First-principles data

Ag3In3SnSb [Pmm2], -1.2% uniaxial strain along [010] by MACE-MPA-0 (machine-learned potential) -> V/N 24 Å³ per atom
cuprite red copper oxide, -1.5% strain applied along the [111] axis by PET-MAD-S 1.6 (machine-learned potential) -> V/N 13 Å³ per atom [measured: unstrained Cu2O (Pn-3m): volume = 12.97 Å³/atom (diffraction)]
ordered Ba0.5Sr0.5Al4 [C2/m, #12] by PBE -> V/N 23 Å³ per atom
ordered Ga0.5In0.25Al0.25P [P3m1, #156], P3m1 ordered phase, 40% dissimilar pairs by GFN1-xTB (tight binding) -> V/N 23 Å³ per atom
ordered GaAs0.8Sb0.2 [Imm2, #44] by PBEsol -> V/N 24 Å³ per atom
ordered Zr0.5Ti0.5S2 [P-3m1, #164] by PBE+D3(BJ) -> V/N 20 Å³ per atom
TiMoS4 [P-6m2, #187], +0.75% strain applied along the [1-100] axis by GFN1-xTB (tight binding) (remark: doubtful: it relaxed to a cell whose proportions differ from the given one's by over 8%) -> V/N 18 Å³ per atom
ordered AgGa0.5Al0.5S2 [I-4, #82] by WC -> V/N 21 Å³ per atom
ScCu4In3O8 [C2/m, #12], (001) biaxial strain, ε = -1.6% by PBE -> V/N 14 Å³ per atom
Pb3S2Se [P3m1, #156] by PBE -> V/N 37 Å³ per atom
ordered Hf0.5Zr0.5O2 [P-4m2, #115], -2% strain applied along the [001] axis by PBEsol -> V/N 11 Å³ per atom
MgZn2O3 [Cmc2_1, #36], -3% strain applied along the [010] axis by rigid-ion Morse (force field) -> V/N 12 Å³ per atom
ordered ZnS0.5Se0.5 [R-3m, #166] by vdW-DF -> V/N 19 Å³ per atom
clinopyroxene NaTiSi2O6, +0.75% strain applied along the [100] axis by PBE -> V/N 11 Å³ per atom [measured: unstrained NaTiSi2O6 (C2/c): volume = 10.93 Å³/atom (200 K, diffraction)]
pyrophanite (MnTiO3) [R-3], +1% uniaxial strain along [0001] by PBEsol -> V/N 11 Å³ per atom [measured: unstrained MnTiO3 (R-3): volume = 10.89 Å³/atom (diffraction)]
CdSnSb2 [R3m, #160] by PBEsol -> V/N 34 Å³ per atom
ordered Zr0.5Hf0.25Ti0.25O2 [P1, #1], (100) biaxial strain, ε = -0.5% by LDA -> V/N 11 Å³ per atom
beta-gallium sesquioxide [C2/m, #12] by PBE -> V/N 11 Å³ per atom [measured: volume = 10.44 Å³/atom (273 K, diffraction)]
wurtzite mercury(II) selenide by PBE+D3(BJ) -> V/N 30 Å³ per atom [measured: HgSe (F-43m): volume = 27.98 Å³/atom (diffraction)]
AlN [F-43m] by PET-OMat-S (machine-learned potential) -> V/N 11 Å³ per atom [measured: AlN (P63mc): volume = 10.43 Å³/atom (diffraction)]
platinum disulphide [P-3m1, #164] by LDA -> V/N 16 Å³ per atom [measured: volume = 18.26 Å³/atom (diffraction)]
KCuH2S2 [P-4m2, #115], 8 GPa by PBE+D3(BJ) -> V/N 14 Å³ per atom
ordered Sn0.125Ge0.125Si0.75 [Cm, #8] by LDA -> V/N 21 Å³ per atom
Hg4SeTe3 [I-42m] by PBEsol -> V/N 33 Å³ per atom
Co2Pd [I4/mmm, #139] by PBE -> V/N 12 Å³ per atom
arsenic dioxide [P4_2/mnm, #136] by MACE-MPA-0 (machine-learned potential) -> V/N 11 Å³ per atom [measured: AsO2 (Pnma): volume = 13.63 Å³/atom (diffraction)]
YScV2Si4S4 [I4mm, #107], (001) biaxial strain, ε = +2.4% by PBEsol -> V/N 16 Å³ per atom
PdIr [R-3m, #166], (0001) biaxial strain, ε = +1.2% by PBE -> V/N 15 Å³ per atom
Rb [Im-3m] by SevenNet-0 (machine-learned potential) (remark: doubtful: the result may have an error that comes from the set-up or the analysis) -> V/N 104 Å³ per atom [measured: volume = 88.56 Å³/atom (90 K, diffraction)]
Ni2SnBi [P-6m2, #187] by r2SCAN -> V/N 18 Å³ per atom
ordered In0.75Ga0.25Te0.25Se0.75 [P3m1, #156], -1% strain applied along the [11-20] axis by PBE+D3(BJ) -> V/N 29 Å³ per atom
Nb2CO [R-3m, #166], +2% strain applied along the [1-100] axis by PBEsol -> V/N 11 Å³ per atom